Computed values

We ran DFT (r2SCAN) on Li4Sr2PbSn in Pmm2, orthorhombic and found that its atomic volume is 26 Å^3/atom.
We ran DFT (r2SCAN) on Mg2NiSn2 in C2/m, monoclinic and found that its color coordinate L* is 79, its colour parameter a* is -1, its CIELAB b* (+ yellow, − blue) is -1 and its chroma C* is 2.
We ran DFT (r2SCAN) on TiNbFeCo in F-43m, cubic and found that its number of electrons in occupied 3d states per Co atom is 7.7 and its occupied Co 3d band center relative to the Fermi level is -2.72 eV.
When Mg3Ni3MnO8 in R-3m, rhombohedral is calculated with r2SCAN+U, the first-order pressure coefficient of the electronic gap is -5.0 meV/GPa, the calculated bandgap volume deformation potential αV is 0.84 eV, the calculated direct band gap deformation potential ∂Eg,dir/∂ln V is 0.94 eV, the logarithmic derivative of the magnetic moment with respect to volume is 0.14 and the inverse volume compressibility is 167 GPa.
When HfTaSe4 in P2/m, monoclinic is calculated with r2SCAN+rVV10, the D(EF) is 0.34 per eV per atom.
We ran DFT (r2SCAN) on Ba8ZnGe2 in C2/m, monoclinic and found that its D(EF) is 0.36 per eV per atom.
When antiperovskite Ti3TlC is calculated with DFT (r2SCAN), the largest sphere-integrated spin magnetic moment is 0.27 μ_B.
When Sc2CoPdGa4 in Amm2, orthorhombic is calculated with DFT (r2SCAN), the plasma frequency ωp is 2.94 eV, the vF,rms is 3.35 ×10⁵ m/s, the product of electrical resistivity ρ and carrier mean free path λ is 21.0 ×10⁻¹⁶ Ω m², the plasma frequency along the direction where it is lowest is 2.59 eV, the Drude plasma energy (maximum over directions) is 3.48 eV and the electrical resistivity times electron mean free path (ρ·λ) for transport along the best axis is 15.5 ×10⁻¹⁶ Ω m².
We ran hybrid DFT (HSE06) on Li2BaSnSe4 in I-42m, tetragonal and found that its calculated lowest direct bandgap is 2.60 eV, its calculated SOC-corrected band gap is 2.60 eV and its calculated direct gap Eg,dir with spin-orbit coupling included is 2.60 eV. As measured, Li2BaSnSe4 (I-42m) has a band gap of 2.18 eV (powder).
We ran r2SCAN+rVV10 on BiSnSe in P3m1, trigonal and found that its formation energy relative to the convex hull is 58 meV/atom, its cohesive energy per atom is 3.17 eV atom⁻¹, its theoretical density is 7.47 g/cm^3 and its formation energy per atom including spin-orbit coupling is -0.246 eV atom⁻¹.
When AlSiPo in R-3m, rhombohedral is calculated with r2SCAN+rVV10 shifted to the HSE06 gap, the ordinary-ray index of refraction at a wavelength of 589 nm is 3.65 and the nc(589 nm) is 3.43.
When inverse trirutile Cr2WO6 in P42/mnm, tetragonal is calculated with r2SCAN+U, the compression modulus is 233 GPa.
We ran DFT (r2SCAN) on Pd3Au3Ga2 in P-62m, hexagonal and found that its real part of the dielectric constant at a wavelength of 633 nm is -5.5 and its imaginary part of the relative permittivity at 633 nm is 10.
When C2H4LiN5O6 in C2/c, monoclinic is calculated with r2SCAN+SOC, the band gap Eg including spin-orbit coupling (r2SCAN) is 3.13 eV.
We ran DFT (r2SCAN) on the 155Gd Mössbauer spectrum of Gd2O2(CO3) in Cmcm and found that its Gd isomer shift relative to the SmPd3 source is 0.56 mm/s, its nuclear quadrupole coupling constant of gadolinium is -2.95 mm/s, its gadolinium electric field gradient (Vzz) is -6.70 ×10²¹ V/m² and its EFG asymmetry parameter η at the Gd site is 0.45.
We ran r2SCAN+U on MgNiPdF6 in P42nm, tetragonal and found that its average Bader volume of Mg is 4.6 Å3, its average Bader volume of Ni is 8.9 Å3, its average Bader volume of Pd is 14.6 Å3 and its average Bader volume of F is 13.3 Å3.
We ran DFT (r2SCAN) on PdZn2In in Cmcm, orthorhombic and found that its color coordinate L* is 85, its colour parameter a* is -2, its CIELAB b* (+ yellow, − blue) is 2 and its chroma C* is 3.
We ran DFT (r2SCAN) on 6H-perovskite Ba3MgSb2O9 and found that its C11 is 204 GPa, its C12 is 70.0 GPa, its C13 is 53.5 GPa, its C33 is 239 GPa and its C44 is 39.6 GPa.
When La2Pd6Cu in C2/m, monoclinic is calculated with DFT (r2SCAN), the atomic volume is 19 Å^3/atom.
We ran r2SCAN+U shifted to the HSE06 gap on Y2NiTiO6 in R3, rhombohedral and found that its ordinary-ray index of refraction at a wavelength of 589 nm is 2.17 and its nc(589 nm) is 2.12.
When RbCdAuS2 in Pcca is calculated with r2SCAN+rVV10, the formation energy relative to the convex hull is 3 meV/atom, the cohesive energy per atom is 3.26 eV atom⁻¹, the theoretical density is 5.73 g/cm^3 and the formation energy per atom including spin-orbit coupling is -0.825 eV atom⁻¹.
We ran r2SCAN+rVV10 on Rb3MgNp3S8 in C2/m and found that its atomic volume is 29 Å^3/atom.
We ran DFT (r2SCAN) on LaScNi2 in Amm2 and found that its lanthanum electric field gradient (Vzz) is -8.73 ×10²¹ V/m², its EFG asymmetry parameter η at the La site is 0.46, its absolute value of eQV_zz/h at the lanthanum nucleus is 43.5 MHz, its maximum lanthanum nuclear quadrupole resonance (NQR) frequency is 9.11 MHz, its scandium electric field gradient (Vzz) is -1.63 ×10²¹ V/m² and its EFG asymmetry parameter η at the Sc site is 0.51.
We ran r2SCAN+rVV10 on Cs2MgCl4 in Pnma and found that its modulus of rigidity (G) is 6.8 GPa, its Young's modulus is 17.8 GPa, its transverse contraction ratio is 0.30, its theoretical density is 3.08 g/cm^3, its inverse volume compressibility is 14.4 GPa and its universal anisotropy index A^U is 0.50.